When the (110) facet of In₄CuY₅ (space group P4/mmm, #123) (9.9 Å thick) is calculated with hybrid DFT (HSE06), the calculated electronic band gap is 0.00 eV. When the (0001) surface of NiGeO3 (space group R-3) (9.1 Å film) is calculated with HISS, the calculated electronic band gap is 5.45 eV. When the (110) facet of Pt₂WGe₃ (space group Pmc2₁, #26) (10.1 Å thick) is calculated with DFT (PBEsol), the calculated electronic band gap is 0.00 eV. When TiMo2SiC4 (space group P3m1) is calculated with hybrid DFT (HSE06), the calculated electronic band gap is 0.00 eV. When the (100) facet of Sc₅Sb₄S (space group I4/mmm, #139) (8.1 Å thick) is calculated with HSE03, the calculated electronic band gap is 0.00 eV. We ran HSEsol on the (110) surface of Nb2Mo2CN3 (space group P2/m) (5.1 Å film) and found that its calculated electronic band gap is 0.00 eV. We ran hybrid DFT (HSE06) on the (110) facet of Ag₈Sb (space group I4/mmm, #139) (12.3 Å thick) and found that its calculated electronic band gap is 0.00 eV. We ran DFT (LDA) on Zn₂RuZr₃ (space group P4/mmm, #123) and found that its calculated electronic band gap is 0.00 eV. We ran r2SCAN+SOC on the (001) facet of Sn₂ZnBa (space group Cmcm, #63) (7.1 Å thick) and found that its calculated electronic band gap is 0.00 eV. When SnTlCaNa (space group F-43m, #216) is calculated with optB88-vdW, the calculated electronic band gap is 0.18 eV. When Nb₂SrBa₃O₉ (space group P-3m1, #164) is calculated with DFT (r2SCAN), the calculated electronic band gap is 3.45 eV. We ran DFT (PBEsol) on the (101) facet of Mn₃Cr₂V (space group P4/mmm, #123) (8.0 Å thick) and found that its calculated electronic band gap is 0.00 eV. When the (110) facet of ZnAgZr₄ (space group P4/mmm, #123) (6.9 Å thick) is calculated with HISS+SOC, the calculated electronic band gap is 0.00 eV. When the (010) facet of copper germanium sulfide (space group Fdd2, #43) (5.6 Å thick) is calculated with DFT (PBEsol), the calculated electronic band gap is 0.00 eV. In experiments on bulk Cu2GeS3 (Cc), the band gap is 1.65 eV (powder, 295 K, quantum-efficiency edge). We ran DFT (LDA) on Sc₃Se₂S (space group Immm, #71) and found that its calculated electronic band gap is 0.00 eV. We ran sX-LDA on zinc metasilicate (space group Amm2, #38) and found that its calculated electronic band gap is 4.83 eV.